DFT results

Crystal	Space group	System	Functional	Remark	Result	experiment
ZnO	F-43m, No. 216	-	rigid-ion Morse (force field)	without LO-TO splitting	highest phonon wavenumber at q = 0 (without LO–TO splitting) 472 cm-1	ZnO (P63mc): highest zone-centre phonon 552 cm⁻¹ (the silent B1 mode, at 10 K, by inelastic neutron scattering, on a single crystal)
Te	Pm-3m, No. 221	C2/m before relaxation	r²SCAN+D4	-	cell volume per atom 31.9 Å³ per atom	Te (P3121): volume 33.94 Å³/atom (diffraction)
HfVO<sub>4</sub>	P-42<sub>1</sub>m, No. 113	non-spin-polarized	DFT (PBEsol)	doubtful	density of states N(E) averaged over approximately E<sub>F</sub> ± 0.4 eV 0.573 states/eV per atom	-
TiTa	Cmmm, No. 65	(010) in-plane biaxial strain of +0.5%	DFT (PBE)	-	density of states at the Fermi energy 1.862 states/eV per atom; Fermi velocity averaged over the Fermi surface 3.406 10⁵ m/s; ΔE vs. the undeformed cell 0.460 meV/atom; avg. in-plane stress (+ = tension) 0.939 GPa	-
TiSiO<sub>4</sub>	P-42<sub>1</sub>m, No. 113	-	GW (G₀W₀@PBE)	-	computed minimum direct energy gap 3.351 eV	-
ZrN	P6<sub>3</sub>/mmc, No. 194	-	SevenNet-l3i5 (machine-learned potential)	-	enthalpy of formation -1.67 eV per atom	ZrN (Fm-3m): formation enthalpy -355.28 kJ/mol (298 K)
CoPtNi	Imm2, No. 44	-0.75% [100] uniaxial strain	DFT (PBEsol)	-	cell parameter a 2.602 Å; b-axis lattice constant 3.588 Å; c-axis lattice parameter 7.753 Å; volumetric mass density 14.35 g cm⁻³; average nearest-neighbor distance 2.532 Å; shortest Ni–X distance (X in the first shell) 2.529 Å	-
ordered Cd<sub>0.5</sub>Zn<sub>0.5</sub>Se	R3m, No. 160	(0001) in-plane biaxial strain of +2%	Stillinger-Weber (force field)	without LO-TO splitting	highest phonon wavenumber at q = 0 (without LO–TO splitting) 310 cm-1	-
CdCrTe<sub>2</sub>	R3m, No. 160	-	DFT (r2SCAN)	doubtful: it includes the strain energy of another functional's geometry	enthalpy of formation -0.34 eV per atom	-
NbTaCSi	R3m, No. 160	-	SevenNet-l3i5 (machine-learned potential)	-	elastic stiffness constant C<sub>44</sub> 113.7 GPa; polycrystalline Poisson's ratio ν (Hill average) 0.303; v<sub>L</sub> (polycrystal) 5.568 km/s; shear sound speed (polycrystalline) 2.962 km/s; Debye temperature (elastic) 408.0 K	-
YAlN<sub>2</sub>	C2/m, No. 12	-	PET-OMAD-S (machine-learned potential)	-	lowest zone-centre optic mode frequency (negative when imaginary) 151.7 cm-1	-
HfSiC<sub>2</sub>	P3m1, No. 156	-	DFT (r2SCAN)	-	computed energy band gap 0.60 eV	-
Ba<sub>3</sub>ZrTi<sub>2</sub>O<sub>9</sub>	P4/mmm, No. 123	(001) in-plane biaxial strain of -2.4%	DFT (PBEsol)	-	direction-averaged hole mass m<sub>h</sub> (harmonic mean) 1.270 m_0; ΔE vs. the undeformed cell 19.03 meV/atom; avg. in-plane stress (+ = tension) -9.751 GPa	-
ordered In<sub>0.375</sub>Al<sub>0.625</sub>	P2/m, No. 10	-	PBEsol+D3	doubtful: the cells may differ in a second way, such as a distortion that only some of them made, so their differences needn't come from the stated change	density of states N(E) averaged over approximately E<sub>F</sub> ± 0.2 eV 0.396 states/eV per atom	-
Ni	Fm-3m	-	DFT (r2SCAN)	-	K<sub>0</sub> 215 GPa	bulk modulus 177.3 GPa (293 K, unmagnetised, soft)
Ga<sub>2</sub>Al<sub>2</sub>P<sub>3</sub>Sb	Pm, No. 6	-	DFT (r2SCAN)	-	enthalpy of formation -0.50 eV per atom	-
ordered Sn<sub>0.25</sub>Si<sub>0.75</sub>O<sub>2</sub>	Pmmm, No. 47	biaxially strained by +2% in the (001) plane, cell otherwise fixed	DFT (PBEsol)	-	CBM effective mass 0.31 m_0	-
HfSnTe8Zr2	P2/m, no. 10	-	DFT (PBE)	doubtful	cell parameter a 7.032 Å; c-axis lattice parameter 7.043 Å	-
VRe<sub>4</sub>	Fmmm, No. 69	-	DFT (PBE)	-	enthalpy of formation 0.08 eV per atom	-
MoSi7C8	R3m	+0.5% uniaxial strain along [0001]	MACE-MPA-0 (machine-learned potential)	-	ΔE vs. the undeformed cell 0.355 meV/atom; uniaxial tensile stress (negative in compression) 2.106 GPa	-
ordered Sn<sub>0.2</sub>Si<sub>0.8</sub>	Cm, No. 8	(001) in-plane biaxial strain of -1.2%	MACE-MPA-0 (machine-learned potential)	-	cell volume per atom 22.9 Å³ per atom	-
Ca2TeO5	C2/c	-	DFT (PBE)	-	CBM effective mass 0.47 m_0	-
CdGa<sub>2</sub>S<sub>4</sub>	Cccm, No. 66	-	DFT (PBEsol)	-	enthalpy of formation -0.56 eV per atom	-
L21 MnFe<sub>2</sub>Si	-	-1% [111] uniaxial strain	DFT (PBEsol)	-	cell volume per atom 10.5 Å³ per atom	unstrained MnFe2Si (Fm-3m): volume 10.92 Å³/atom (diffraction)